Calculated properties

TiCu₂Ni₂ intermetallic in I4/mmm, #139 by r2SCAN+rVV10 → magnetic moment 0.06 μB/atom
HfCdGa2 in P4/mmm by PET-OMat-S (machine-learned potential) → lowest optical phonon at the zone centre (negative if imaginary) 91.71 cm⁻¹
KNaC₂N₂ in C2/c, #15 by PBEsol (remark: doubtful) → hole mass (harmonic mean over directions) 3.391 m_e
VFeO3 in R3c by r2SCAN → magnetic moment 1.20 μB/atom [experiment: VFeO3 (phase not stated): saturation moment per atom 0.03 μB (4.2 K, at 11 kG, weak net moment, vibrating coil magnetometer)]
alpha-CF4 in C2/c, at 1 GPa by HSE06+D3 (remark: doubtful: the pseudopotential, basis or grid may have caused an error) → volume 12.1 Å³/atom [experiment: CF4 (C2/c) at ambient pressure: volume 13.32 Å³/atom (diffraction)]
calcium silver sulfide (CaAg₂S₂) in P-3m1, #164 by LDA (VWN) → electron effective mass 0.14 m_e
ZrSn₂Se₄Te₂ in P3m1, #156 by optB88-vdW → formation energy -0.57 eV/atom
coesite (SiO2) in C2/c, +2.4% biaxial strain in the (100) plane, other dimensions held by HSE06 → calculated band gap 7.42 eV [experiment: unstrained SiO2 (phase not stated): band gap 9.0 eV (indirect)]
Ga₂TeSe in R3m, #160 by optB88-vdW → lowest optical phonon at the zone centre (negative if imaginary) 56.19 cm⁻¹
barium tin sulfide (BaSnS₃) in C2/m, #12 by r2SCAN+SOC → electron effective mass 0.79 m_e
Ti₂CdC MAX phase by rev-vdW-DF2 → formation energy -0.61 eV/atom
ZrPtNiZn intermetallic in Imm2, #44 by PBEsol → volume 15.1 Å³/atom
BaMgAu intermetallic in P4/nmm, #129 by PBEsol → lowest optical phonon at the zone centre (negative if imaginary) 48.87 cm⁻¹
AgLa₂Y intermetallic in I-4m2, #119 by HSE06 → formation energy 0.07 eV/atom
SnPbSi2S6 in P312 by r2SCAN+rVV10 → formation energy -0.65 eV/atom
sodium fluoride (NaF) in P6₃/mmc, #194 by HSE06 → calculated smallest direct gap 7.667 eV [experiment: NaF (Fm-3m): band gap 11.5 eV]